With revPBE, we obtain for GaSi₃ (Fm3̄m, cubic) a theoretical band gap of 0.00 eV. Calculations on a two-dimensional structure of ordered WTe₁.₅S₀.₅ with PW91 yield a theoretical band gap of 1.13 eV. Calculations on SbO2 (P42/mnm) with WC yield a theoretical band gap of 0.00 eV. Measurements on SbO2 (Pna21) find a band gap of 3.26 eV (powder, UV-vis absorption at room temperature). Calculations on wurtzite gallium(III) phosphide with hybrid DFT (HSE06) yield a theoretical band gap of 2.09 eV. Experiment gives GaP (P63mc) a band gap of 2.19 eV (nanostructure, film, 10 K, photoluminescence excitation). Calculations on WSSe (P-6m2) (at 1.5 GPa) with HSE06@PBE yield a theoretical band gap of 0.90 eV. In the lab, WSSe (P3m1) shows an optical gap of 1.89 eV (film, 1 layer, 4 K, reflectance contrast and photoluminescence). Calculations on Ba₂ZrSnO₆ (P4/mmm, tetragonal) with DFT-LDA yield a theoretical band gap of 1.84 eV. In experiments on BaZr0.5Sn0.5O3 (alloy, Pm-3m), the band gap is 4.2 eV (UV-vis diffuse reflectance at room temperature). With optB88-vdW, we obtain for ordered WSe₀.₂₅S₁.₇₅ (Cm, monoclinic) ((100) plane strained biaxially by -1%) a theoretical band gap of 1.01 eV. Calculations on arsenic(III) iodide (R3̄, rhombohedral) (ε_[11̄00] = +1%, uniaxial) with DFT-LDA yield a theoretical band gap of 2.05 eV. Experimentally, unstrained AsI3 (R-3) has a band gap of 2.54 eV (single crystal, linear extrapolation to 0 K). Calculations on epsilon-Ag₃Sn (Pmmn, orthorhombic) ((010) plane strained biaxially by +1.6%) with PBE+SOC yield a theoretical band gap of 0.00 eV. Measurements on unstrained Ag3Sn (Pmmn) find a band gap of 0 eV (a metal, no gap). With HSE06@PBE, we obtain for ordered MoS₁.₅Se₀.₅ (P3m1, trigonal) a theoretical band gap of 1.16 eV. Experimentally, MoS1.5Se0.5 (alloy, P63/mmc) has an optical gap of 1.79 eV (1 layer, photoluminescence). With DFT-LDA, we obtain for In₆PAs₃Sb₂ (Pmm2, orthorhombic) a theoretical band gap of 0.00 eV. With HSE03, we obtain for ordered In₀.₇₅Al₀.₂₅P (I2₁2₁2₁, orthorhombic) a theoretical band gap of 1.88 eV. As measured, In0.75Al0.25P (alloy, P63mc) has a band gap of 2.05 eV (nanostructure, 300 K, cathodoluminescence). Calculations on NbMoN2 (P-6m2) with optB88-vdW yield a theoretical band gap of 0.00 eV. Calculations on zinc metastannate (R3m, rhombohedral) ((0001) plane strained biaxially by +2.4%, remaining dimensions unchanged) with hybrid DFT (HSE06) yield a theoretical band gap of 1.18 eV. Measurements on ZnSnO3 (phase not stated) find a band gap of 3.5 eV (1e+20 carriers per cm³). With DFT (r2SCAN), we obtain for InGaAlSb₃ (Imm2, orthorhombic) (strained +3% in shear between [010] and [100]) a theoretical band gap of 0.55 eV. Calculations on α-MgLiN (F4̄3m, cubic) with HSEsol yield a theoretical band gap of 3.42 eV. Experimentally, MgLiN (alloy, Fm-3m) has a band gap of 3.3 eV. With GW (G0W0@PBE), we obtain for ordered CuCl₀.₅I₀.₅ (P3m1, trigonal) a theoretical band gap of 1.07 eV. Calculations on Cr₃Te₄ (C2/m, monoclinic) (nonmagnetic calculation) with optB88-vdW yield a theoretical band gap of 0.00 eV. With optB88-vdW, we obtain for HfGeO4 (I41/a) (at 20 GPa) a theoretical band gap of 4.85 eV. Calculations on wurtzite cadmium telluride (P6₃mc, hexagonal) (ε_[11̄00] = +1.5%, uniaxial) with r2SCAN0 yield a theoretical band gap of 2.57 eV. In the lab, CdTe (P63mc) shows a band gap of 1.47 eV (film, UV-Vis absorption). Calculations on ordered FeS₀.₅Se₀.₅ (P6̄m2, hexagonal) (under 4 GPa pressure) with DFT-LDA yield a theoretical band gap of 0.00 eV. With B3LYP, we obtain for BaPbTi₂O₆ (Fm3̄m, cubic) a theoretical band gap of 3.42 eV. With DFT-LDA, we obtain for chalcopyrite copper gallium selenide (I4̄2d, tetragonal) a theoretical band gap of 0.00 eV. Measurements on it find a band gap of 1.68 eV (chalcopyrite). Calculations on ordered Al₀.₅Ga₀.₅P₀.₇₅As₀.₂₅ (Pm, monoclinic) (ε_[100] = -0.8%, uniaxial) with DFT (PBE) yield a theoretical band gap of 1.25 eV.